Calculated properties

Experiment gives Ta (Im-3m) a bulk modulus of 192 GPa (bcc, single crystal, 300 K, adiabatic). We ran RPBE on body-centered cubic tantalum and found that its bulk modulus B0 is 189 GPa.

As measured, K2Hg3Sn2S8 (Aea2) has a volume of 27.20 Å³/atom (293 K, diffraction). When α-K₂Hg₃Sn₂S₈ is calculated with rVV10, the volume is 27.9 Å3/atom.

In experiments on CsAuI3 (I4/mmm), the volume is 41.49 Å³/atom (297 K, diffraction). We ran r2SCAN+rVV10 on tetragonal CsAuI₃ perovskite in I4/mmm and found that its volume is 40.5 Å3/atom.

We ran LAK on monoclinic NaV₂O₄ in C2/c and found that its magnetization M is 0.43 μ_B/atom.

We ran r2SCAN+rVV10 on orthorhombic Cr₃C₂ (chrome carbide) in Pnma and found that its C33 is 426 GPa, its C44 is 212 GPa and its C66 is 226 GPa.

As measured, CaNb2O6 (Pbcn) has a volume of 12.41 Å³/atom (diffraction). When CaNb2O6 in Pbcn is calculated with AM05, the volume is 12.6 Å3/atom.

When EuGa2Se4 in Fddd (on the r2SCAN+rVV10 structure) is calculated with HISS, the computed lowest direct bandgap is 2.70 eV.

In experiments on CsInCl3 (I4/m), the optical gap is 2.9 eV (charge-ordered distorted double perovskite, 300 K, optical absorbance in diamond anvil cell). When tetragonal CsInCl₃ in I4/m (on the r2SCAN+rVV10 structure) is calculated with G₀W₀@HSE06, the computed lowest direct bandgap is 3.91 eV.

When KOH (P21/m) is measured, the formation enthalpy is -104 kcal/mol. We ran LAK on monoclinic KOH (potassium hydroxide) in P2₁/c and found that its formation energy per atom is -1.49 eV per atom.

We ran r2SCAN on monoclinic Rb₅Li₆B₁₁O₂₂ in C2 and found that its energy of cohesion is 5.77 eV per atom.

In experiments on RbAuI3 (C2/m), a = 13.447, b = 7.873, c = 8.767 Å (single crystal, 200 K, single-crystal X-ray diffraction, on the paper's own axes). We ran BLYP on monoclinic RbAuI₃ in C2/m (remark: it relaxed far from the starting structure) and found that its unit cell dimension a is 13.529 Å, its unit-cell parameter b is 8.426 Å, its c is 9.935 Å and its angle β between lattice vectors a and c is 110.08 degrees.

When SrBi2O6 (P-31m) is measured, the band gap is 1.93 eV (PbSb2O6 type). When trigonal SrBi₂O₆ in P3̄1m (on the r2SCAN structure) is calculated with HSE06, the computed bandgap is 2.77 eV.